r2SCAN predicts that ordered K0.5Na0.5CuSe (space group No. 164) (under biaxial strain of -1% in the (0001) plane) has a V/N of 21.6 A^3/atom. r2SCAN predicts that Ta2TiFe3Co3Si3 (space group Imm2) has a V/N of 12.1 A^3/atom. r²SCAN+rVV10 gives Nb2V3Ni (space group No. 166) a V/N of 14.4 A^3/atom. PET-MAD-S 1.6+D3(BJ) (machine-learned potential) predicts that CsGeSe3 (space group No. 2) has a V/N of 32.6 A^3/atom. Experiment gives CsGeSe3 (Pna21) a volume of 34.02 Å³/atom (293 K, diffraction).